Calculated properties

| formula | symmetry | case | theory | remark | energy of formation [eV/atom] | lab value |
|---|---|---|---|---|---|---|
| LiVBr₄ | I4₁md | - | GGA-PBEsol | - | -1.2 | - |
| TaNb3CN3 | R3m | - | MACE-MPA-0 (machine-learned potential) | - | -0.9 | - |
| Mg₇Al | P6̄m2 | - | LAK | doubtful: it includes the strain energy of another functional's geometry | 0.0 | - |
| Hf₂TiNb₂N₅ | I4mm | - | GGA-PBE | - | -1.5 | - |
| Na₆VMn₂F₁₈ | P3̄m1 | - | PBE+U | - | -2.9 | - |
| ScNbO4 | P-4m2 | - | GGA-PBE | doubtful: it includes the strain energy of another functional's geometry | -3.1 | - |
| ZrSSe | - | sheet | PET-MAD-S 1.6 (machine-learned potential) | - | -1.7 | - |
| Cu3Au-type Pt₃Zn | - | - | PET-OMAD-S (machine-learned potential) | - | -0.3 | - |
| cubic PbHfO₃ | Pm3̄m | - | revTPSS | doubtful: it includes the strain energy of another functional's geometry | -2.6 | - |
| AlB₇N₇P | Imm2 | - | MACE-MPA-0 (machine-learned potential) | doubtful: it includes the strain energy of another functional's geometry | -0.4 | - |
| Ga2AlSb3 | I-4m2 | - | r2SCAN meta-GGA | doubtful: it includes the strain energy of another functional's geometry | -0.2 | - |
| Pt3Ir5Si8 | Cm | - | PET-OMat-S (machine-learned potential) | - | -0.7 | - |
| BaMgSe₂O₇ | Ama2 | - | r2SCAN meta-GGA | doubtful | -1.7 | - |
| Sn₄PbSi₃ | Pmm2 | - | r2SCAN meta-GGA | - | 0.2 | - |
| FeCo2Pt | Pmmm | - | GGA-PBEsol | - | 0.0 | - |
| Ni₃Ag₂CuSn₂ | Pmm2 | - | GGA-PBEsol | - | -0.1 | - |
| Na4IrO4 | I4/m | - | GGA-PBE | - | -1.3 | - |
| delta-Ni₂Al₃ | P3̄m1 | - | GGA-PBEsol | - | -0.6 | formation enthalpy = -67.5 kcal/mol (298 K) |
| Ba₂LaAu₃O₆ | P4/mmm | - | GGA-PBEsol | - | -1.6 | - |
| GaB12C2 | R-3m | - | PET-OMAD-S (machine-learned potential) | - | 0.0 | - |
| VMoN₂ | R3̄m | - | GGA-PBE | doubtful | -0.5 | - |
| TiMoCN | R3m | - | GGA-PBEsol | - | -0.9 | - |
| SiO2 | P6222 | - | r2SCAN meta-GGA | doubtful: it includes the strain energy of another functional's geometry | -3.0 | SiO2 (P3221): formation enthalpy = -910.6 kJ/mol (298.15 K, CODATA key value) |
| ordered Sn₁.₅Si₁.₅P₄ | P6̄ | - | DFT-LDA | doubtful: it includes the strain energy of another functional's geometry | 0.2 | - |